DFT results

## BeZnS2 in P-4m2, tetragonal
PBEsol results
long-wavelength refractive index (mean over directions): 2.398
birefringence (extraordinary less ordinary index): 0.026

## Mg2Zn5Se7 in R3m
PBEsol results
long-wavelength refractive index (mean over directions): 2.551

## Pb2BO3Br in P321, trigonal
PBEsol results
long-wavelength refractive index (mean over directions): 2.115
birefringence (extraordinary less ordinary index): -0.006

## CsNaS in P-6m2, hexagonal
PBEsol results
long-wavelength refractive index (mean over directions): 1.979

## BaMoO4 in I41/amd
PBEsol results
long-wavelength refractive index (mean over directions): 1.790
birefringence (extraordinary less ordinary index): 0.133

## SrCaNI in P6_3mc, hexagonal
PBEsol results
long-wavelength refractive index (mean over directions): 2.413
birefringence (extraordinary less ordinary index): 0.005

## BaTiO3 in Amm2, +4.5% shear strain between [010] and [001]
LDA+U results
long-wavelength refractive index (mean over directions): 2.353
experiment: unstrained BaTiO3 (orthorhombic, Amm2): refractive index 2.395 (at 589 nm, least principal value)

## KRhO2 in P63/mmc
PBEsol results
long-wavelength refractive index (mean over directions): 2.602

## ScAlO3 in R32, rhombohedral
PBEsol results
long-wavelength refractive index (mean over directions): 2.036
birefringence (extraordinary less ordinary index): -0.065

## Sr3S2Te in P-3m1, trigonal
PBEsol results
long-wavelength refractive index (mean over directions): 2.339
birefringence (extraordinary less ordinary index): -0.035

## ZrGe2O6 in P-31m, trigonal
PBEsol results
long-wavelength refractive index (mean over directions): 2.162
birefringence (extraordinary less ordinary index): 0.011

## InAlS2 in Cc
PBEsol results
long-wavelength refractive index (mean over directions): 2.981

## LiBeP in R-3m, rhombohedral
PBEsol results
long-wavelength refractive index (mean over directions): 2.798
birefringence (extraordinary less ordinary index): -0.095

## Li4ZnN2 in R-3m, rhombohedral
PBEsol results
long-wavelength refractive index (mean over directions): 2.367
birefringence (extraordinary less ordinary index): 0.512

## MgGeN2 in R-3m, rhombohedral
PBEsol results
long-wavelength refractive index (mean over directions): 2.510
birefringence (extraordinary less ordinary index): -0.199

## LiYTe2 in P3m1, trigonal
PBEsol results
long-wavelength refractive index (mean over directions): 2.752

## B2NP in I-42d, tetragonal
PBEsol results
long-wavelength refractive index (mean over directions): 2.802
birefringence (extraordinary less ordinary index): -0.007

## LiTaSe3 in R3c, rhombohedral
r2SCAN+D3(BJ)-ATM results
remark: doubtful
long-wavelength refractive index (mean over directions): 3.882

## Ba2HgO3 in R-3m
PBEsol results
long-wavelength refractive index (mean over directions): 2.021
birefringence (extraordinary less ordinary index): 0.204

## MgCd2WN4 in I-42m, tetragonal
PBEsol results
long-wavelength refractive index (mean over directions): 2.543
birefringence (extraordinary less ordinary index): 0.161

## Ca2BaTe3 in P-3m1, trigonal
PBEsol results
long-wavelength refractive index (mean over directions): 2.607
birefringence (extraordinary less ordinary index): 0.026

## AgAlSnS4 in I-4
PBEsol results
long-wavelength refractive index (mean over directions): 2.613
birefringence (extraordinary less ordinary index): -0.040

## Y2C3N6 in C2/m, monoclinic
PBEsol results
long-wavelength refractive index (mean over directions): 2.158

## In3GaAl2P6 in P-4m2, tetragonal
PBEsol results
long-wavelength refractive index (mean over directions): 3.164

## KYTe2 in R3m, rhombohedral
PBEsol results
long-wavelength refractive index (mean over directions): 2.630

## SrBaO4 in C2, on the lattice of SrCaO4
PBEsol results
long-wavelength refractive index (mean over directions): 1.966

## CsKNa2Te2 in P4mm
PBEsol results
long-wavelength refractive index (mean over directions): 2.107

## BeZn7S5Se3 in P3m1
PBEsol results
long-wavelength refractive index (mean over directions): 2.532

## Cs2HgPo2 in C2/m, monoclinic, uniaxial strain ε = +0.5% along [001]
PBEsol results
remark: doubtful
long-wavelength refractive index (mean over directions): 2.454

## Ga3SnCN3 in Pm, monoclinic
r2SCAN results
remark: doubtful: two programs disagree under PBEsol
long-wavelength refractive index (mean over directions): 2.552

## rhombohedral KNbO3 in R3m, rhombohedral, uniaxial strain ε = +0.75% along [1-100]
PBEsol results
long-wavelength refractive index (mean over directions): 2.347
experiment: unstrained KNbO3 (Amm2): refractive index 2.3

## wurtzite BAs in P6_3mc, hexagonal, P = 8 GPa
PBEsol results
long-wavelength refractive index (mean over directions): 3.091
birefringence (extraordinary less ordinary index): 0.095
experiment: BAs (F-43m) at ambient pressure: refractive index 3.29 (at 657 nm, Fabry-Perot interference)